DFT results

Within PET-MAD-S 1.6 (machine-learned potential), indium gallium aluminum nitride (InGa$_{3}$Al$_{2}$N$_{6}$) (P3m1, No. 156) is found to have a formation energy of -0.85 eV per atom.
InBNP (P3m1) (-2.4% biaxial strain in the (0001) plane) was studied in PET-MAD-S 1.6+D3(BJ) (machine-learned potential), where its energy relative to the unstrained cell equals 15.69 meV/atom and its mean in-plane stress, positive in tension equals -8.076 GPa.
Within HSE06, chromium nickel selenide (CrNiSe$_{2}$) (P$\bar{3}$m1, No. 164) (P = 5 GPa) is found to have a net magnetic moment of 0.50 μB per atom.
lithium orthophosphate (I4/mmm, No. 139) was studied in SevenNet-0 (machine-learned potential), where its formation energy equals -1.95 eV per atom. In experiments on Li3PO4 (phase not stated), the formation enthalpy is -2095.8 kJ/mol, or -2.7152 eV/atom (298.15 K).
Mo2Rh3 (P-3m1) was studied in CHGNet 0.3.0 (machine-learned potential), where its volume equals 15.0 Å³ per atom.
Within PBEsol, ordered Mg$_{0.25}$Zn$_{0.75}$O (P3m1, No. 156) (-1% uniaxial deformation along [0001]) is found to have a lattice constant a of 3.262 Å, a lattice constant c of 10.26 Å, a density of 4.996 g/cm³, a mean distance to the nearest neighbour of 1.972 Å, a shortest distance from Mg to its first shell of neighbours of 1.961 Å and a longest distance from Mg to its first shell of neighbours of 1.982 Å.
GaAl3N4 (Pm) (Pm order with 42% unlike pairs) was studied in PET-OMat-S (machine-learned potential), where its energy relative to the Pm order with 38% unlike pairs equals 0.037 meV/atom.
tetragonal barium titanium oxide (P4mm, No. 99) (shear strain of +5.4% between the [110] and [001] directions) was studied in PBE0 (remark: doubtful: the cells may differ in a second way, such as a distortion that only some of them made, so their differences needn't come from the stated change), where its computed band gap equals 4.32 eV. Measurements on unstrained BaTiO3 (P4mm) find a band gap of 3.55 eV (polycrystal, optical band gap).
HfZrW$_{2}$Nb$_{2}$ intermetallic (Imm2, No. 44) was studied in SevenNet-0 (machine-learned potential), where its lowest optical phonon at the zone centre (negative if imaginary) equals 29.51 cm⁻¹.
Within r2SCAN+rVV10, lead germanide (PbGe$_{3}$) (P$\bar{4}$m2, No. 115) is found to have a lowest optical phonon at the zone centre (negative if imaginary) of 45.30 cm⁻¹.
Within LDA, barium strontium lead oxide (BaSrPb$_{2}$O$_{6}$) (Fm$\bar{3}$m, No. 225) is found to have a bulk modulus of 131 GPa.
sodium monoxide (Pnma, No. 62) (+3% uniaxial deformation along [100]) was studied in HSEsol, where its computed band gap equals 3.10 eV.
yttrium scandium nitride (YSc$_{2}$N$_{3}$) (P$\bar{3}$m1, No. 164) was studied in r2SCAN+rVV10, where its elastic Debye temperature equals 783.8 K.
calcium ruthenium hydride (Ca$_{2}$RuH$_{6}$) (Fm$\bar{3}$m, No. 225) was studied in HSE06, where its computed band gap equals 3.97 eV.
B$_{2}$NP (P3m1, No. 156) (+1% uniaxial deformation along [0001]) was studied in GFN1-xTB (tight binding) (remark: without LO-TO splitting), where its highest zone-center phonon frequency equals 919 cm⁻¹.
Within PBEsol, Cu$_{2}$HgSiTe$_{4}$ (I$\bar{4}$2m, No. 121) (P = 4 GPa) (remark: doubtful: the gap is so narrow that the bands may be crossed or inverted) is found to have a computed smallest direct gap of 0.209 eV.
Within GFN1-xTB (tight binding), Ga$_{2}$AlPAs$_{2}$ (P3m1, No. 156) (-2.4% uniaxial deformation along [0001]) is found to have a volume of 22.5 Å³ per atom.
Within LDA, In$_{3}$Ga$_{2}$P$_{4}$As (R3m, No. 160) is found to have a computed band gap of 0.53 eV.
Within PBEsol, Ga2AlN3 (P3m1) (+3% biaxial strain in the (0001) plane, other dimensions held) is found to have a lowest optical phonon at the zone centre (negative if imaginary) of 125.4 cm⁻¹.
Within r2SCAN, In2Al3NSb4 (R3m) is found to have a density of states within about 0.2 eV of the Fermi level of 0.116 states/eV per atom.
Within PBEsol, calcium iron tantalum oxide (Ca$_{4}$FeTaO$_{8}$) (Cmmm, No. 65) is found to have a volume of 12.2 Å³ per atom.
Within PBEsol, dicopper oxide (R$\bar{3}$m, No. 166) (+2.4% uniaxial deformation along [1$\bar{1}$00]) is found to have a lattice constant a of 6.392 Å, a lattice constant c of 10.53 Å, a density of 3.930 g/cm³, a mean distance to the nearest neighbour of 1.837 Å, a shortest distance from O to its first shell of neighbours of 1.827 Å and a longest distance from O to its first shell of neighbours of 1.882 Å. When unstrained Cu2O (cubic, Pn-3m) is measured, the density is 6 g/cm³ (298 K).
Within LDA, pyrite-type MgTe2 (Pa-3) is found to have a computed smallest direct gap of 0.921 eV.
Within PBEsol+D3(BJ), Zn4SSe2Te (P3m1) (+1.6% biaxial strain in the (0001) plane) is found to have a computed smallest direct gap of 0.484 eV.